Task: estimate the DFT-HSE06 result for the tetragonal In4AlP3Sb2 (100) surface (space group I-4m2, tetragonal) (t_film = 6.4 Å).
Answer: mean distance to the nearest neighbour 2.590 Å, distance between the film's outermost nuclei 5.106 Å and shortest distance between two atoms 2.541 Å

Q: What does MACE-MPA-0 (machine-learned potential) give for the rhombohedral Cr3N2 (0001) surface (space group R-3c, rhombohedral) (t_film = 9.4 Å)?
A: The surface energy is 2.04 J/m2.

Task: estimate the DFT-HSE06 result for monoclinic Li2CrCl4 (space group C2/c, monoclinic) (remark: not the ground state; doubtful).
Answer: calculated widest gap near the Fermi level 3.234 eV

Q: What does DFT (LDA) give for P substituting for S (site 2 of 2) in Pt3S2Se2Te2 (space group P3m1) (1 in 8)?
A: The density of states within about 0.4 eV of the Fermi level is 0.314 states/eV per atom.

Q: What does DFT-r2SCAN give for the (101) surface of CaCo2Sb2 (space group I4/mmm) (11.8 Å film)?
A: The net magnetic moment is 0.63 μB/atom.

Q: What does DFT-HSE06 give for the (100) surface of Zr6AuAg (space group I4/mmm) (9.0 Å film)?
A: The density of states within about 0.2 eV of the Fermi level is 0.988 states/eV per atom.

Task: estimate the PBEsol+D3(BJ) result for orthorhombic CsRbCdPb (space group Ama2, orthorhombic) (remark: doubtful: it includes the strain energy of another functional's geometry).
Answer: formation energy -0.11 eV/atom

Q: What does DFT-r2SCAN give for a P_O center (3-fold site) in monoclinic gadolinium niobate (substituted fraction x = 1/16)?
A: The calculated widest gap near the Fermi level is 0.837 eV and the calculated gap between filled and empty levels is 0.731 eV.
Experiment gives GdNbO4 (C2/c) an optical gap of 4.93 eV (from a fit that allows for excitons, at an unstated temperature, by diffuse reflectance, on a powder).

Task: estimate the DFT-HSE06 result for an Ir_In center in InGaO3 II (substituted fraction x = 1/8).
Answer: calculated widest gap near the Fermi level 1.619 eV and calculated gap between filled and empty levels 1.571 eV
In the lab, undoped InGaO3 (β-Ga2O3 type, C2/m) shows a band gap of 3.3 eV (approximate).

Q: What does SCAN+rVV10 give for the rhombohedral Ga3Al2P4Sb (11-20) surface (space group R3m, rhombohedral) (t_film = 7.9 Å)?
A: The electron affinity is 4.17 eV.

Q: What does DFT-HSE06 give for trigonal KScSe2 (space group P-3m1, trigonal)?
A: The lattice constant a is 3.971 Å, the lattice constant c is 7.743 Å, the density is 3.799 g/cm³, the mean distance to the nearest neighbour is 2.879 Å and the shortest distance between two atoms is 2.738 Å.

Q: What does r2SCAN+rVV10 give for the (100) surface of La3Ni2Ge2 (space group Immm) (8.5 Å film)?
A: The density of states within about 0.2 eV of the Fermi level is 0.851 states/eV per atom.

Task: estimate the DFT-r2SCAN result for monoclinic Bi5Sb7 (space group Cm, monoclinic).
Answer: shortest distance between two atoms 2.907 Å

Task: estimate the DFT-PBEsol result for the hexagonal CaYPt4Sn2 (11-20) surface (space group P-6m2, hexagonal) (t_film = 11.3 Å).
Answer: work function 4.04 eV

Task: estimate the OFR2 result for MnFe (space group R-3m).
Answer: density of states within about 0.2 eV of the Fermi level 1.130 states/eV per atom, mean Fermi velocity 4.008 10⁵ m/s, spin polarisation near the Fermi level 14.55 % and largest spin moment on one atom 0.927 μB

Task: estimate the DFT-PBEsol result for orthorhombic ZrCoCu2 (space group Fmmm, orthorhombic).
Answer: density of states within about 0.4 eV of the Fermi level 0.351 states/eV per atom, shear modulus (Hill average) 53.75 GPa, Young's modulus (Hill average) 145.8 GPa, Poisson's ratio (Hill average) 0.356, longitudinal speed of sound in a polycrystal 5.252 km/s and transverse speed of sound in a polycrystal 2.484 km/s

Task: estimate the DFT (LDA) result for a F_i× center in trigonal Rb2LiAlH6 (space group P-3m1, trigonal) (cell size N_atoms = 60) (remark: doubtful: the moment doesn't fit the electron count, so bands are partly filled on this k-mesh).
Answer: net spin moment of the cell 0.890 μB and largest spin moment on one atom 0.078 μB

Task: estimate the r2SCAN+SOC result for diindium pentatelluride(I) (space group Cc, monoclinic) (remark: doubtful: it includes the strain energy of another functional's geometry).
Answer: formation energy -0.32 eV/atom
Experimentally, In2Te5 (phase not stated) has a formation enthalpy of -175.3 kJ/mol (298.15 K).

Task: estimate the SCAN+rVV10 result for a V_Zn× center in tetragonal Y4ZnSe3 (space group I4/mmm, tetragonal) (cell size N_atoms = 32).
Answer: density of states within about 0.4 eV of the Fermi level 0.445 states/eV per atom

Task: estimate the r2SCAN+D3(BJ)-ATM result for a V_Cs× center (10-fold site) in tetragonal Cs3CdCl5 (space group I4/mcm, tetragonal) (cell size N_atoms = 36).
Answer: net spin moment of the cell 1 μB and largest spin moment on one atom 0.216 μB

Task: estimate the BEEF-vdW result for the orthorhombic Ta2VRu5 (100) surface (space group Pbam, orthorhombic) (t_film = 8.0 Å) (remark: doubtful: it includes the strain energy of another functional's geometry).
Answer: surface energy 2.97 J/m2

Task: estimate the DFT-r2SCAN result for a Mn_Cr center in a sheet of CrPS3Te (substituted fraction x = 1/6).
Answer: work function 4.99 eV

Q: What does DFT-r2SCAN give for the rhombohedral Sc2SbTe (11-20) surface (space group R3m, rhombohedral) (t_film = 8.1 Å)?
A: The density of states within about 0.2 eV of the Fermi level is 0.596 states/eV per atom.

Q: What does DFT-r2SCAN give for a neutral Mg vacancy in MgHf3Pd4 (space group P4/mmm) (32-atom cell, from the pure elements)?
A: The formation energy is 1.93 eV.

Task: estimate the DFT-PBEsol result for Sn4Ge3C (space group Cm).
Answer: density of states within about 0.4 eV of the Fermi level 0.146 states/eV per atom

Q: What does HISS give for tetragonal Ca4Au3Sb (space group I4/mmm, tetragonal)?
A: The density of states within about 0.4 eV of the Fermi level is 0.364 states/eV per atom.

Task: estimate the r2SCAN+rVV10 result for the tetragonal FeCoPtNi (100) surface (space group I-4m2, tetragonal) (t_film = 3.7 Å) (remark: doubtful: it includes the strain energy of another functional's geometry).
Answer: surface energy 2.66 J/m2

Q: What does PET-OMat-S (machine-learned potential) give for monoclinic W2Mo2Co (space group Cm, monoclinic)?
A: The lowest optical phonon at the zone centre (negative if imaginary) is 120.8 cm⁻¹.

Q: What does DFT-PBEsol give for the tetragonal HfTaNb (100) surface (space group I4mm, tetragonal) (t_film = 5.0 Å)?
A: The work function is 3.65 eV.

Q: What does DFT-HSE06 give for tetragonal Ti4NbAl11 (space group P4mm, tetragonal)?
A: The density of states within about 0.4 eV of the Fermi level is 0.312 states/eV per atom.

Task: estimate the r2SCAN+SOC result for tetragonal Cs2WSBr5 (space group I4mm, tetragonal) (remark: doubtful: the average over energy may be far from the value at the Fermi level itself, and can even change the other way).
Answer: density of states within about 0.4 eV of the Fermi level 0.341 states/eV per atom

Q: What does HSE12s give for monoclinic SnSi2Ge3 (space group Pm, monoclinic)?
A: The calculated widest gap near the Fermi level is 0.688 eV and the calculated gap between filled and empty levels is 0.688 eV.